L12 VRh₃, [001] axis strained uniaxially by -2.4%; MS1; volume: 13.2 Å³ per atom [experimental value: unstrained VRh3 (Pm-3m): volume 13.66 Å³/atom (diffraction)]
Cs₂KRbTe₂ (cesium potassium rubidium telluride) (space group #115); HSE03+SOC; volume: 55.0 Å³ per atom
SnAuAgIn intermetallic (space group #119); HISS; volume: 20.9 Å³ per atom
ilmenite-type NaNbO3 (space group R-3); PET-OMat-S (machine-learned potential); volume: 13.5 Å³ per atom [experimental value: volume 12.83 Å³/atom (diffraction)]
Pd3In (space group Pm-3m); r2SCAN; volume: 16.0 Å³ per atom
YCuIn₃ intermetallic (space group #42); HISS+SOC; volume: 22.5 Å³ per atom
Ca₂CrMoO₈ (calcium chromium molybdenum oxide) (space group #119); r2SCAN; volume: 14.4 Å³ per atom
K2SeSO8 (space group P1); PBEsol; volume: 16.7 Å³ per atom
Ti₆CSb (space group #148); TM; volume: 16.0 Å³ per atom
SnPb2SiO8 (space group Immm); PET-OMAD-S (machine-learned potential); volume: 12.0 Å³ per atom
SrPt₂ZnCd intermetallic (space group #119); PBEsol; volume: 20.7 Å³ per atom
HfZr2Cu (space group P4/mmm); PET-OMat-S (machine-learned potential); volume: 20.0 Å³ per atom
Sc₂MnNiAu₈ intermetallic (space group #139); PBEsol; volume: 16.7 Å³ per atom
ordered ZnTe₀.₂₅Se₀.₇₅ (space group #8); r2SCAN (remark: doubtful: this method may have relaxed the cell to another structure than the given one); volume: 27.5 Å³ per atom
Sr₂PdLiN (strontium palladium lithium nitride) (space group #123); LDA; volume: 19.9 Å³ per atom
NaBa₂AgBr₆ (sodium barium silver bromide) (space group #146); PET-OMat-S (machine-learned potential); volume: 36.5 Å³ per atom
ordered Sc₂Se₁.₇₅S₁.₂₅ (space group #5); PBEsol; volume: 22.0 Å³ per atom
ScCuSe₂ (scandium copper selenide) (space group #166); PBEsol; volume: 24.3 Å³ per atom
BaInGa₃ intermetallic (space group #119); r2SCAN; volume: 24.2 Å³ per atom
BaPdGa intermetallic (space group #187); HSE06; volume: 27.6 Å³ per atom
In2BiSbS2 (space group Cm), -1% uniaxial strain along [010]; r2SCAN+D3(BJ); volume: 29.7 Å³ per atom
ZrS2Br2 (space group C2/m); rVV10; volume: 26.6 Å³ per atom
La2Rh4ZnGe3 (space group P-4m2); r2SCAN; volume: 18.5 Å³ per atom
InSe₃ (indium selenide) (space group #1); LDA; volume: 27.0 Å³ per atom